First-principles data

| Compound | Space group | System | Method | Remark | Result | experiment |
|---|---|---|---|---|---|---|
| α-SnO | - | isolated sheet, 1 ML | DFT (PBEsol) | doubtful: it includes the strain energy of another functional's geometry | formation energy per atom -1.25 eV atom⁻¹ | - |
| LiGaSe2 | Cm, no. 8 | - | HSEsol | - | theoretical bandgap 0.82 eV | LiGaSe2 (Pna21): band gap 3.57 eV |
| Zr2GeSiO8 | I-4 | neutral Si-on-Zr antisite (site 1 of 2), 24-atom cell | DFT (PBE) | - | mean radial shift ⟨Δr⟩ of the defect's first neighbours (negative if inward) -0.041 angstrom; largest atomic shift in the host crystal 0.382 angstrom | - |
| MgZn4O5 | I4/mmm, no. 139 | (110) facet, d_slab = 6.4 Å | B3LYP | - | E_vac − E_VBM 5.91 eV | - |
| Co2NiSi6 | Immm, no. 71 | - | DFT (PBE) | - | lattice constant a 3.794 angstrom; lattice constant b 5.384 angstrom; unit cell dimension c 11.40 angstrom; crystallographic density Dx 4.923 g/cm^3; mean nearest-neighbor separation 2.318 angstrom; min. internuclear distance 2.313 angstrom | - |
| Sn2GeSe6 | C2/m, no. 12 | - | PBE+D3(BJ) | - | lattice constant a 13.66 angstrom; lattice constant b 3.767 angstrom; unit cell dimension c 8.876 angstrom; crystallographic density Dx 5.878 g/cm^3; mean nearest-neighbor separation 2.651 angstrom; conventional unit cell angle β 104.2 degrees | - |
| Li2HfO3 | C2/m | (100) surface, 4.7 Å film | DFT (LDA) | - | EA 1.95 eV | - |
| CdO | Fm-3m, no. 225 | (001) facet, d_slab = 16.7 Å | PBE+D3(BJ) | doubtful: it includes the strain energy of another functional's geometry | surface energy σ 0.91 J/m² | CdO (Fm-3m): mean surface energy 0.5 J/m² (rough surface enthalpy from heat of dissolution of powder, heat of solution calorimetry) |
| Cd2SnSe3 | P-3m1, no. 164 | neutral Se-on-Sn antisite (Se_Sn), 24-atom simulation cell, with respect to the elemental phases | PET-OMat-S (machine-learned potential) | - | defect formation enthalpy ΔHf 1.55 eV | - |
| Ca6MnN5 | P63/mcm, no. 193 | neutral F interstitial (F_i), supercell of 24 atoms | DFT (PBEsol) | - | total spin moment ms of the cell 3.001 μ_B; maximum local spin moment 1.671 μ_B | - |
| PtPdS4 | P2/m | - | PBE+D3(BJ) | - | lattice constant a 4.553 angstrom; lattice constant b 3.574 angstrom; unit cell dimension c 6.204 angstrom; crystallographic density Dx 7.069 g/cm^3; mean nearest-neighbor separation 2.387 angstrom; conventional unit cell angle β 90.16 degrees | - |
| B1 MgSe | - | neutral vacant Se site (Vac_Se), supercell of 32 atoms | DFT (r2SCAN) | - | mean radial shift ⟨Δr⟩ of the defect's first neighbours (negative if inward) -0.093 angstrom; largest atomic shift in the host crystal 0.156 angstrom | - |
| SnZnSi2O6 | C2/c, no. 15 | (001) facet, d_slab = 10.2 Å | DFT (PBEsol) | - | theoretical Eg (direct) 2.821 eV | - |
| Li4Au2SiSn | R3m, no. 160 | neutral vacant Au site (Vac_Au) (11-fold site), supercell of 32 atoms | SCAN | - | near-Fermi-level density of states (DOS, window half-width ≈ 0.4 eV) 0.254 states/eV per atom | - |
| HgZnSe2 | R3m, no. 160 | (11-20) facet, d_slab = 4.1 Å | DFT (LDA) | - | surface energy σ 0.31 J/m² | - |
| BiSb3Se3Te3 | Cm, no. 8 | neutral vacant Sb site (Vac_Sb) (site 1 of 3), 30-atom simulation cell, with respect to the elemental phases | revPBE+D3 | - | defect formation enthalpy ΔHf 2.24 eV | - |
| MgCdZn2O4 | P3m1, no. 156 | - | DFT (PBE) | - | formation energy per atom -1.60 eV atom⁻¹ | - |
| SiMoN2H4 | Amm2, no. 38 | - | HSE06@PBE | - | theoretical bandgap 2.64 eV | - |
| NbMoN2 | P-3m1 | W substituting for Mo, 1 in 8 | DFT (PBE) | - | near-Fermi-level density of states (DOS, window half-width ≈ 0.4 eV) 0.443 states/eV per atom | - |
| TaNbN2 | P-6m2 | (11-20) surface, 7.3 Å film | DFT (LDA) | doubtful: it includes the strain energy of another functional's geometry | surface energy σ 3.76 J/m² | - |
| rocksalt LiCl | - | - | DFT (PBEsol) | - | volume per atom 16.2 Å³ per atom | volume 17.00 Å³/atom (diffraction) |
| HfTiO4 | Pc, no. 7 | (010) facet, d_slab = 14.2 Å | vdW-DF-cx | doubtful: it includes the strain energy of another functional's geometry | surface energy σ 1.25 J/m² | - |
| Cd4GeSiO8 | P3m1, no. 156 | - | DFT (r2SCAN) | - | theoretical maximum gap around the Fermi energy 1.661 eV; theoretical energy gap between occupied and unoccupied states 1.661 eV | - |
| CrN | I4/mmm | - | DFT (PBEsol) | - | lattice constant a 2.883 angstrom; unit cell dimension c 4.062 angstrom | - |
| CdZnSeS | I212121, no. 24 | Br at the S position (Br_S), 1/8 substitution | PBE+D3(BJ) | doubtful: it includes the strain energy of another functional's geometry | ΔE_sub 1.11 eV | - |
| Sn2SiGe3 | Cm, no. 8 | - | DFT (r2SCAN) | - | mixing enthalpy with respect to C2/m SnSi2 and C2/m SnGe2 6.102 meV/atom | - |
| SnGe4STe4 | Cm, no. 8 | Sb at the Te position (Sb_Te) (site 4 of 4), 1/12 substitution | DFT (LDA) | - | ΔE_sub 0.51 eV | - |
| NbS2 | P-3m1, no. 164 | isolated sheet, 1 ML | vdW-DF | - | energy of cleavage 0.38 J/m² | - |
| MnSb | - | (10-10)-oriented slab, approximately 10 Å thick | DFT (LDA) | - | workfunction 4.67 eV | - |
| InS | P63/mmc, no. 194 | isolated sheet, 1 ML | PBE+D3(BJ) | - | theoretical bandgap 1.86 eV | bulk InS (Pnnm): band gap 1.9 eV (single crystal, 300 K, optical measurements) |
| MoP | P-6m2 | (11-20) surface, 4.9 Å film | DFT (PBEsol) | - | workfunction 4.77 eV | - |
| Ti7PtSi8 | Pm, no. 6 | As at the Si position (As_Si) (site 1 of 8), 1/16 substitution | PET-OMAD-S (machine-learned potential) | - | ΔE_sub 0.49 eV | - |